First-principles data

Task: estimate the SG4 result for Pb_{Bi} in Li2AgBiCl6 (space group R3) (1 in 4).
Answer: theoretical maximum bandgap in the neighbourhood of the Fermi energy 2.755 eV and theoretical HOMO-LUMO energy gap ΔE_HL 0.000 eV

As measured, In3PAs2 (alloy, F-43m) has a band gap of 0.7 eV (0 K, transmission edge and photoluminescence).
Task: estimate the DD-RSH-CAM result for In3PAs2 (space group P21).
Answer: theoretical maximum bandgap in the neighbourhood of the Fermi energy 0.717 eV and theoretical HOMO-LUMO energy gap ΔE_HL 0.717 eV

Q: What does HSE06 give for a neutral Sc-on-In antisite (site 1 of 2) in ScIn2AlN4 (space group P2/m) (32-atom cell)?
A: The theoretical maximum bandgap in the neighbourhood of the Fermi energy is 2.469 eV and the theoretical HOMO-LUMO energy gap ΔE_HL is 2.469 eV.

As measured, undoped Cd3PCl3 (phase not stated) has an optical gap of 2.7 eV (UV-visible absorption).
Task: estimate the HSE06 result for N_{P} in Cd3PCl3 (space group Pm) (1 in 4).
Answer: theoretical maximum bandgap in the neighbourhood of the Fermi energy 2.091 eV and theoretical HOMO-LUMO energy gap ΔE_HL 2.091 eV

Q: What does HSE06 give for Cd2Hg5Te7 (space group I-4m2)?
A: The theoretical maximum bandgap in the neighbourhood of the Fermi energy is 0.269 eV and the theoretical HOMO-LUMO energy gap ΔE_HL is 0.269 eV.

Q: What does PBEsol give for Ca substituting for Mg in MgCd3Zn2O6 (space group R3) (1 in 4)?
A: The theoretical maximum bandgap in the neighbourhood of the Fermi energy is 0.349 eV and the theoretical HOMO-LUMO energy gap ΔE_HL is 0.349 eV.

Task: estimate the HSE06 result for Vac_{O}^0 (site 2 of 6) in In2CrMnO6 (space group P1) (30-atom cell).
Answer: theoretical maximum bandgap in the neighbourhood of the Fermi energy 0.896 eV, theoretical HOMO-LUMO energy gap ΔE_HL 0.896 eV, total spin moment m_s of the cell 21 Bohr magnetons and largest atomic spin magnetic moment 4.140 Bohr magnetons

Q: What does DD-RSH-CAM give for K3InCl6 (space group R-3)?
A: The theoretical maximum bandgap in the neighbourhood of the Fermi energy is 7.780 eV and the theoretical HOMO-LUMO energy gap ΔE_HL is 7.780 eV.

Q: What does HSE06 give for As_{Sb} (site 1 of 3) in ordered AlP0.5Sb0.5 (space group Cm) (16.7% As)?
A: The theoretical maximum bandgap in the neighbourhood of the Fermi energy is 1.425 eV and the theoretical HOMO-LUMO energy gap ΔE_HL is 1.425 eV.

Q: What does PBEsol give for Se_{B} in hexagonal magnesium boron nitride (12.5% Se)?
A: The theoretical maximum bandgap in the neighbourhood of the Fermi energy is 0.739 eV and the theoretical HOMO-LUMO energy gap ΔE_HL is 0.266 eV.

Q: What does HSE06 give for Cs_{i}^0 in CsCuSe (space group Cmcm) (36-atom cell)?
A: The theoretical maximum bandgap in the neighbourhood of the Fermi energy is 2.305 eV, the total spin moment m_s of the cell is 1 Bohr magnetons and the largest atomic spin magnetic moment is 0.014 Bohr magnetons.

Task: estimate the HSE06 result for B_{As}^0 (site 2 of 6) in GaBAs2 (space group P3m1) (48-atom cell).
Answer: theoretical maximum bandgap in the neighbourhood of the Fermi energy 0.863 eV and theoretical HOMO-LUMO energy gap ΔE_HL 0.000 eV